Simulation summary

Fe2Si (P4/mmm), (110) facet, t_film = 7.8 Å / DFT-PBEsol / net spin moment 0.99 Bohr magnetons per atom
MnPt5 (Cmmm), (010) facet, t_film = 11.7 Å / DFT (r2SCAN) / net spin moment 0.80 Bohr magnetons per atom
CuTaVO6 (P1) / DFT-PBEsol (remark: not the ground state; doubtful) / net spin moment 0.11 Bohr magnetons per atom
La2FeMoCu2Al10 (C2) / hybrid DFT (HSE06) (remark: doubtful) / net spin moment 0.14 Bohr magnetons per atom
FeCoNi2 (P-3m1), (10-10) facet, t_film = 8.5 Å / DFT (LDA) / net spin moment 1.41 Bohr magnetons per atom
Ti2PdCu2Zn2 (R-3m), (10-11) surface, 3.6 Å film / DFT-PBEsol / net spin moment 0.19 Bohr magnetons per atom
Y2Mo2Ge2C, (100)-oriented slab, film thickness ~9 Å, plane indexed on the ordered lattice, Cr replacing the outermost Mo atoms / BEEF-vdW / net spin moment 0.47 Bohr magnetons per atom
PrSF (P4/nmm) / PBEsol+U / net spin moment 0.67 Bohr magnetons per atom
DyAgAu4 (I-4m2) / DFT (r2SCAN) / net spin moment 0.77 Bohr magnetons per atom
DyAgSb2 (P4/nmm) / hybrid DFT (HSE06) / net spin moment 1.24 Bohr magnetons per atom; vs lab value: saturation moment per atom 2.525 μB (in a saturating field, in the basal plane, 2 K, magnetisation)
Mn2Fe2CoPd2Ni (Fmmm) / WC / net spin moment 1.86 Bohr magnetons per atom
MnRu3In4Sn4 (P4) / DFT-PBEsol / net spin moment 0.21 Bohr magnetons per atom
U2O2Te (I4/mmm), (101) surface, 3.7 Å film / DFT (r2SCAN) / net spin moment 1.20 Bohr magnetons per atom
Ir2RhAl8, (001)-oriented slab, film thickness ~11 Å, plane indexed on the ordered lattice, Ti replacing the outermost Al atoms / DFT-PBEsol / net spin moment 0.11 Bohr magnetons per atom
Mn2FePtNi4 (Cmmm) / DFT (r2SCAN) / net spin moment 1.71 Bohr magnetons per atom
IrCo2Al (P4/mmm), (110) facet, t_film = 9.2 Å / DFT (LDA) / net spin moment 0.38 Bohr magnetons per atom